Simulation summary

Hf2GaAl3 in R-3m by PBEsol (remark: without LO-TO splitting) => highest zone-center phonon frequency 481 cm-1
tetragonal MgCu₂Ga in No. 123 by LDA (remark: without LO-TO splitting) => highest zone-center phonon frequency 309 cm-1
B1 TiC, ε_[111] = +1%, uniaxial by PET-MAD-S 1.6 (machine-learned potential) (remark: without LO-TO splitting) => highest zone-center phonon frequency 465 cm-1
cubic ScIr₂Pb in No. 225 by SevenNet-l3i5 (machine-learned potential) (remark: without LO-TO splitting) => highest zone-center phonon frequency 167 cm-1
tetragonal YZnGa₂ in No. 123 by SevenNet-0 (machine-learned potential) (remark: without LO-TO splitting) => highest zone-center phonon frequency 165 cm-1
cubic HfCu₄Au in No. 216 by HSE06 (remark: without LO-TO splitting) => highest zone-center phonon frequency 326 cm-1
EuFeCoP2 in I-4m2 by PBEsol (remark: without LO-TO splitting) => highest zone-center phonon frequency 418 cm-1
rhombohedral Nb₂VMoC₄ in No. 160 by PBEsol (remark: without LO-TO splitting) => highest zone-center phonon frequency 676 cm-1
monoclinic BaAu₂SnS₂Se₂ in No. 5 by MACE-MPA-0 (machine-learned potential) (remark: without LO-TO splitting) => highest zone-center phonon frequency 309 cm-1
8H-ZnS in P63mc, -3.6% biaxial strain in the (10-10) plane by r2SCAN (remark: without LO-TO splitting) => highest zone-center phonon frequency 364 cm-1; vs experiment: unstrained ZnS (F-43m): highest zone-centre phonon 277 cm⁻¹ (Raman scattering at room temperature)
trigonal TiAl₂Si₂ in No. 164 by PET-MAD-S 1.6 (machine-learned potential) (remark: without LO-TO splitting) => highest zone-center phonon frequency 397 cm-1
rhombohedral NiPtF₆ in No. 148, ε_biax = -0.75% in the (101̄0) plane by HSE06 (remark: without LO-TO splitting) => highest zone-center phonon frequency 643 cm-1
orthorhombic WMoPt₂ in No. 25 by EAM (force field) (remark: without LO-TO splitting) => highest zone-center phonon frequency 166 cm-1
trigonal Sc₂O₂Se in No. 164 by PBEsol (remark: without LO-TO splitting) => highest zone-center phonon frequency 495 cm-1
trigonal Hf₂Ti₂CN₃ in No. 164 by PBEsol (remark: without LO-TO splitting) => highest zone-center phonon frequency 726 cm-1
tetragonal MgS in No. 136 by optB88-vdW (remark: without LO-TO splitting) => highest zone-center phonon frequency 368 cm-1; vs experiment: MgS (Fm-3m): highest zone-centre phonon 240 cm⁻¹ (infrared spectroscopy)
orthorhombic P₂O₃ in No. 43 by PBEsol (remark: without LO-TO splitting) => highest zone-center phonon frequency 963 cm-1
rhombohedral Li₄NI in No. 166 by PBEsol (remark: without LO-TO splitting) => highest zone-center phonon frequency 646 cm-1
trigonal InGaTe in No. 156 by PBEsol (remark: without LO-TO splitting) => highest zone-center phonon frequency 137 cm-1
AlB2-type ZrB₂ in No. 191, ε_[11̄00] = -1.6%, uniaxial by r2SCAN (remark: without LO-TO splitting) => highest zone-center phonon frequency 821 cm-1
2H-TaS₂ by r2SCAN+D3(BJ) (remark: without LO-TO splitting) => highest zone-center phonon frequency 407 cm-1; vs experiment: highest zone-centre phonon 404 cm⁻¹ (2H, single crystal, 300 K, Raman spectroscopy)
rhombohedral Rb₃NbSeTe₃ in No. 160, ε_biax = -2.4% in the (0001) plane by r2SCAN (remark: without LO-TO splitting) => highest zone-center phonon frequency 315 cm-1
orthorhombic SnSi₃O₈ in No. 47 by LDA (remark: without LO-TO splitting) => highest zone-center phonon frequency 956 cm-1
tetragonal HfMnPt₂ in No. 139 by PBEsol (remark: without LO-TO splitting) => highest zone-center phonon frequency 215 cm-1